Simulation summary

| compound | space group | case | functional | remark | result | experiment |
|---|---|---|---|---|---|---|
| C15 MgCu2 | - | - | SevenNet-0 (machine-learned potential) | - | average volume per atom 14.4 Å³/atom | volume = 14.42 Å³/atom (diffraction) |
| HfZr3Si2Ge2 | Pm | - | optB86b-vdW | - | density of states N(E) averaged over approximately E_F ± 0.2 eV 0.227 states/eV per atom | - |
| HfZrN2 | C2/m | - | PET-OMAD-S (machine-learned potential) | - | average volume per atom 11.6 Å³/atom | - |
| O6 Pb2 Sn1 Ti1 | Pm | - | r2SCAN meta-GGA | doubtful: it includes the strain energy of another functional's geometry | energy per atom referenced to the Pmm2 structure -17.17 meV per atom | - |
| Al4 Mg1 Mn2 Ni1 | Pmmm | - | DFT (PBE) | - | magnetic moment per atom 0.56 μ_B/atom | - |
| In3AlGa2P6 | P31m | - | DFT (PBE) | - | ΔE_f -0.32 eV atom⁻¹ | - |
| Ge3 Se2 Sn1 Te2 | Pm | (001) biaxial strain, ε = -0.5% | HSE06@PBE | - | computed lowest direct band-gap energy E_dir 0.923 eV | - |
| O6 Re1 W1 | - | sheet | DFT (PBEsol) | - | a 3.723 angstrom; lattice constant b 3.751 angstrom; geometric thickness (center to center of the outermost atoms) 6.242 angstrom; longest O–neighbour distance in the first coordination sphere 1.960 angstrom | - |
| Lu1 O3 Y1 | R32 | (11-20) biaxial strain, ε = +2% | SevenNet-0 (machine-learned potential) | - | strain energy per atom 7.320 meV per atom; mean in-plane stress σ_∥ (positive = tensile) 4.027 GPa | - |
| Ge4 Si3 Sn1 | P-43m | (111) biaxial strain, ε = -1.5% | CHGNet 0.3.0 (machine-learned potential) | - | average volume per atom 23.6 Å³/atom | - |
| Ge1 Mg2 O6 Si1 | R3 | (0001) biaxial strain, ε = +1% | rigid-ion Morse (force field) | - | strain energy per atom 2.880 meV per atom; mean in-plane stress σ_∥ (positive = tensile) 4.733 GPa | - |
| Al2AsSb | R3m | - | optB88-vdW | - | average volume per atom 26.9 Å³/atom | - |
| Mg2ScGa3O8 | R-3m | - | SevenNet-l3i5 (machine-learned potential) | - | wavenumber of the lowest-lying optical phonon at the Brillouin zone centre (negative if imaginary) 117.0 1/cm | - |
| rutile niobium(IV) oxide | P4_2/mnm | under 6 GPa | DFT (PBE) | - | average volume per atom 12.0 Å³/atom | NbO2 (I41/a) at ambient pressure: volume = 11.72 Å³/atom (diffraction) |
| Al1 In2 N1 Sb2 | P3m1 | under 2 GPa | DFT (PBEsol) | - | a 4.076 angstrom; c-axis length 10.31 angstrom; ρ 5.753 g/cm3; average nearest-neighbor distance 2.357 angstrom; avg. NN distance at the N site (4 neighbors) 2.261 angstrom | - |
| Al2 Ga1 In1 Se6 | Pm | [001]–[010] shear strain: +1.5% | DFT (PBEsol) | - | average nearest-neighbor distance 2.399 angstrom; shortest bond length from Se to its first coordination sphere 2.327 angstrom; longest Se–neighbour distance in the first coordination sphere 2.624 angstrom | - |
| Pt2Pd2GeSi3 | Pm | +1.5% shear strain between [100] and [010] | DFT (PBEsol) | - | density of states N(E) averaged over approximately E_F ± 0.2 eV 0.246 states/eV per atom; strain energy per atom 0.814 meV per atom; shear component of the stress tensor 1.164 GPa | - |
| Cd1 Hg1 S1 Te1 | P3m1 | uniaxial strain ε = -0.75% along [11-20] | PBE+D3(BJ) | - | computed energy band gap 0.00 eV | - |
| germanium(II) sulfide | - | sheet | DFT (PBE) | - | IP 5.12 eV | - |
| trigonal K3NaSe2O8 | - | uniaxial ε_[1-100] = +3%, ε_⊥ = 0 | DFT-LDA | - | conduction-band effective mass 0.53 m_e | - |
| NbCl5 | P21/c | - | r2SCAN+D3(BJ)-ATM | - | computed lowest direct band-gap energy E_dir 2.452 eV | NbCl5 (C2/m): band gap = 2.7 eV |
| Se1 Te1 Zr1 | - | sheet | DFT (PBE) | doubtful | E_vac − E_F 4.89 eV | - |
| Ta5TiC3N3 | Imm2 | - | DFT (PBEsol) | - | density of states N(E) averaged over approximately E_F ± 0.4 eV 0.442 states/eV per atom | - |
| Rb2ZnSeSO6 | R-3m | - | DFT (PBE) | - | average volume per atom 16.4 Å³/atom | - |